First-principles data

PBE predicts that Tl4CsF5 in I4/m, #87 has an energy of formation of -1.88 eV per atom.
r2SCAN predicts that NaNb2O4 in Pmm2 (no spin) has an energy of formation of -2.56 eV per atom.
r²SCAN+U predicts that OsNi2Ba3O9 in R3m, #160 has an energy of formation of -2.03 eV per atom.
r²SCAN+rVV10 gives Ta2IrNi3Te4 in P21/m, #11 an energy of formation of -0.40 eV per atom.
PBE predicts that ZnK3H5 in I4/mcm, #140 has an energy of formation of -0.23 eV per atom.
r2SCAN gives YNaF4 in I41/amd, #141 an energy of formation of -4.01 eV per atom. Measurements on YNaF4 (alloy, P-6) find a formation enthalpy of -2311 kJ/mol (298 K, oxide melt solution calorimetry).
r2SCAN predicts that BiLa in Fm-3m, #225 has an energy of formation of -1.31 eV per atom. Experiment gives it a formation enthalpy of -1.15 eV/atom (NaCl type).
r²SCAN+rVV10 predicts that CaB2O4 in C2/c, #15 has an energy of formation of -2.95 eV per atom. Experimentally, CaB2O4 (orthorhombic) has a formation enthalpy of -2077 kJ/mol, or -3.075 eV/atom (298 K).
r2SCAN predicts that MnP-type RuP has an energy of formation of -0.63 eV per atom.
r2SCAN predicts that ScCu3S3 in R-3, #148 has an energy of formation of -0.94 eV per atom.
r2SCAN gives CoP2 in P21/c, #14 an energy of formation of -0.52 eV per atom.
r2SCAN gives Fe2YO4 in P2/c, #13 an energy of formation of -2.28 eV per atom.
r²SCAN+rVV10 predicts that Sr2FeSbO6 in Fm-3m has an energy of formation of -2.45 eV per atom.
r²SCAN+U predicts that Mo2Ni9O16 in C2/m, #12 has an energy of formation of -1.34 eV per atom.
r²SCAN+U predicts that BaNiO2 in Fdd2 has an energy of formation of -1.89 eV per atom.
r2SCAN predicts that Gd2ONF in P2/m has an energy of formation of -3.07 eV per atom.
PBE predicts that SnTiSb in Fddd, #70 has an energy of formation of -0.33 eV per atom.
PBE predicts that YNi2Al5 in Immm has an energy of formation of -0.58 eV per atom.
r²SCAN+rVV10 gives CsRuNb2S3 in Pm an energy of formation of -1.06 eV per atom.
r2SCAN gives CrB-type GaLu an energy of formation of -0.69 eV per atom.
optB86b-vdW predicts that alpha-ZrNBr has an energy of formation of -1.74 eV per atom.
r²SCAN+U gives UNa2F6 in P-3, #147 an energy of formation of -3.62 eV per atom.
r²SCAN+rVV10 gives AgLuS2 in R-3m, #166 an energy of formation of -1.50 eV per atom.
r2SCAN predicts that FeAsO4 in I41md, #109 has an energy of formation of -1.40 eV per atom. Experimentally, FeAsO4 (P21/c) has a formation enthalpy of -899 kJ/mol (298.15 K, calorimetry).